First-principles data

stibivanite (VSb<sub>2</sub>O<sub>5</sub>) (C2/c)
functional: r2SCAN+U
calculated bandgap: 2.35 eV

Cu2 Ga1 In1 S4 (I-42m)
functional: DFT-r2SCAN
calculated bandgap: 0.59 eV

Fe1 Ni1 S4 (P2<sub>1</sub>/c)
functional: DFT-r2SCAN
calculated bandgap: 0.69 eV

Ag2CdSiSe2S2 (C2)
functional: DFT-r2SCAN
calculated bandgap: 1.10 eV

Pr1 S6 Y3 (P2<sub>1</sub>/m)
functional: DFT-r2SCAN
remark: 4f levels left out
calculated bandgap: 1.37 eV

Ca1 Mg1 O6 Si2 (C2/c)
functional: DFT-r2SCAN
calculated bandgap: 5.37 eV

H6 Ru1 Yb2 (Fm-3m)
functional: DFT-r2SCAN
calculated bandgap: 0.00 eV

Mg1 O10 V4 (Amm2)
functional: r2SCAN+U
calculated bandgap: 0.54 eV

Ca1 Cr1 La1 O6 Sn1 (Pc)
functional: r2SCAN+U
calculated bandgap: 2.56 eV

F6 Mn1 Ti1 (Fm-3m)
functional: r2SCAN+U
calculated bandgap: 2.84 eV

Rb2TiSi3O9 (P63/m)
functional: DFT-r2SCAN
calculated bandgap: 3.77 eV

Ba1 Fe2 S3 (Pm)
functional: DFT-r2SCAN
calculated bandgap: 1.13 eV
lab value: Ba1 Fe2 S3 (Cmcm): band gap 0.16 eV (Arrhenius fit of resistivity)